Computed values

crystal, space group, case, method, mean atomic volume [Å^3/atom], experiment
Ru4IrNi, P3m1, -, PET-OMat-S (machine-learned potential), 13.5, -
C10H22Cl4Se2Sn, C2/c, 2 GPa, r2SCAN+D3(BJ), 10.0, "C10H22Cl4Se2Sn (C2/c) at ambient pressure: volume = 11.67 Å³/atom (120 K, diffraction)"